{"compound": "Si3C", "space_group": "R3m", "system": "ε_[0001] = -1%, uniaxial", "method": "Tersoff (force field)", "V/N [A^3/atom]": 14.4}
{"compound": "2H-SnS2", "space_group": "P-3m1", "system": "+1% uniaxial strain along [1-100]", "method": "PBE+D3(BJ)", "V/N [A^3/atom]": 22.6}
{"compound": "HP3-SiS2", "system": "(001) in-plane biaxial strain of +0.75%", "experimental value": "unstrained SiS2 (I-42d): volume = 21.34 Å³/atom (diffraction)", "method": "r2SCAN meta-GGA", "V/N [A^3/atom]": 22.4}
{"compound": "zinc blende AlP", "method": "DFT (PBE)", "V/N [A^3/atom]": 20.9}